crystal & symmetry & system & method & remark & result & measured \\
\hline
Ba2Al4AsP3 & P21 & -1% uniaxial strain along [100] & PET-OMat-S (machine-learned potential) & - & cell volume per atom 25.1 Å^3/atom & - \\
Ca3AsSb & Pm-3m & - & r2SCANh & - & computed direct band gap 1.421 eV & - \\
PtSe$_2$ & - & 2D form, under an in-plane biaxial strain of -1.5% & PBE+SOC & - & ionization potential (IP) 5.40 eV & - \\
ScZnInO4 & R3m & +1.5% biaxial strain in the (11-20) plane & r²SCAN & - & electron effective mass m* 0.28 mₑ & - \\
AgNO$_3$ & No. 167 & - & r²SCAN & - & cell volume per atom 13.0 Å^3/atom & AgNO3 (Pbca): volume 12.97 Å³/atom (diffraction) \\
Nb$_2$SeC & No. 44 & - & GGA-PBEsol & - & enthalpy of formation -0.48 eV atom⁻¹ & - \\
BaTiO$_3$ & No. 38 & +3.6% biaxial strain in (001), no Poisson relaxation & rigid-ion Morse (force field) & doubtful & strain energy 37.29 meV/atom; average in-plane stress (σ$_{xx}$ + σ$_{yy}$)/2 (tensile > 0) 11.88 GPa & - \\
ScGe2InTe5 & P3m1 & - & rVV10 & - & enthalpy of formation -0.42 eV atom⁻¹ & - \\
ZnGeN2 & R3m & -1% uniaxial strain along [0001] & GGA-PBE & - & cell volume per atom 12.0 Å^3/atom & unstrained ZnGeN2 (Pna21): volume 11.40 Å³/atom (diffraction) \\
Mg$_3$Hf$_2$O$_7$ & No. 36 & +4.5% biaxial strain in (001), no Poisson relaxation & LAK & - & harmonic mean of the directional hole effective masses 0.981 mₑ & - \\
SiP & - & 2D form & rev-vdW-DF2 & - & electron affinity (EA) 4.07 eV & - \\
SnSiO4 & Cmmm & +2.25% shear strain between [001] and [010] & r²SCAN & - & lowest zone-center optical phonon frequency (negative if imaginary) 150.4 1/cm; ε$_∞$ (isotropic average) 3.744; orientationally averaged refractive index in the long-wavelength limit 1.935 & - \\
NaLiNb2O6 & R32 & - & SevenNet-0 (machine-learned potential) & - & cell volume per atom 11.8 Å^3/atom & - \\
InAl$_2$AsBi$_2$ & No. 8 & - & DFT-LDA & doubtful: it includes the strain energy of another functional's geometry & enthalpy of formation -0.06 eV atom⁻¹ & - \\
TiAl & No. 10 & - & GGA-PBEsol & - & computed band-gap energy 0.00 eV & TiAl (P4/mmm): band gap 0 eV (metallic, no gap) \\
diamond-cubic Sn & - & +1% biaxial strain in (111), no Poisson relaxation & DFT-LDA & - & electronic DOS in a window of about ±0.2 eV centered on the Fermi energy 0.074 states/eV per atom; strain energy 2.074 meV/atom; average in-plane stress (σ$_{xx}$ + σ$_{yy}$)/2 (tensile > 0) 0.994 GPa & - \\
AgCu5Sn6 & P-3m1 & - & r²SCAN & - & enthalpy of formation 0.03 eV atom⁻¹ & - \\
Mg$_2$CdSnS$_4$ & No. 25 & - & vdW-DF & - & enthalpy of formation -0.84 eV atom⁻¹ & - \\
Cu$_2$NiAg & No. 216 & under 10 GPa pressure & GGA-PBEsol & - & cell volume per atom 11.9 Å^3/atom & - \\
LiSbSe2 & R-3m & - & PET-MAD-S 1.6 (machine-learned potential) & - & lowest zone-center optical phonon frequency (negative if imaginary) -26.61 1/cm & - \\
Li6InAuS4 & R-3 & - & PET-OMAD-S (machine-learned potential) & without LO-TO splitting & highest phonon wavenumber at q = 0 (without LO–TO splitting) 420 1/cm & - \\
BaMnSb$_2$ & No. 139 & (001) plane strained biaxially by -1% & HSE & - & maximum site-projected spin moment 4.303 μ_B & BaMnSb2 (I4/mmm): ordered moment 3.95 μB (for Mn, at 4 K, by neutron diffraction, on a single crystal) \\
TiRuO$_4$ & No. 14 & under 2.5 GPa pressure & GGA-PBEsol & - & magnetization M 0.07 μB/atom & - \\
Pt$_2$Sb$_3$ & No. 194 & - & SevenNet-0 (machine-learned potential) & - & cell volume per atom 22.9 Å^3/atom & - \\
Pb$_2$GeS$_3$ & No. 164 & (0001) plane strained biaxially by -2.4% & SevenNet-l3i5 (machine-learned potential) & - & strain energy 7.090 meV/atom; average in-plane stress (σ$_{xx}$ + σ$_{yy}$)/2 (tensile > 0) -1.917 GPa & - \\
AgCuAl & No. 156 & - & EAM (force field) & - & lowest zone-center optical phonon frequency (negative if imaginary) 77.64 1/cm & - \\
Ti4CN3 & Pmmm & - & r²SCAN & - & electronic DOS in a window of about ±0.4 eV centered on the Fermi energy 0.361 states/eV per atom & - \\
Au$_2$CuSn$_3$ & No. 194 & - & PET-MAD-S 1.6 (machine-learned potential) & - & single-crystal elastic constant C44 24.07 GPa; isotropic Poisson ratio (VRH) 0.364; isotropic aggregate V$_P$ 3.280 km s⁻¹; shear sound speed (polycrystalline) 1.515 km s⁻¹; Debye temperature from elastic constants 182.8 K & - \\
TiNb$_2$V$_3$Co$_6$ & No. 186 & - & GGA-PBE & - & enthalpy of formation -0.08 eV atom⁻¹ & - \\
SnAsGe2 & Pmm2 & - & GGA-PBEsol & - & cell volume per atom 20.9 Å^3/atom & - \\
Cd$_2$SnMgO$_4$ & No. 25 & - & GLLB-SC & - & computed direct band gap 2.733 eV & - \\
cubic PbTiO$_3$ & No. 221 & - & r²SCAN & - & D$_{calc}$ 8.230 g/cm^3; average nearest-neighbor distance ⟨d$_{NN}$⟩ 2.133 Å; cell parameter a 3.940 Å; ⟨d⟩ from the Ti site to its 6 NNs 1.970 Å & a = 3.964 Å (cubic perovskite, cubic phase); PbTiO3 (tetragonal, P4mm): density 7.94 g/cm³ (calculated from crystal structure) \\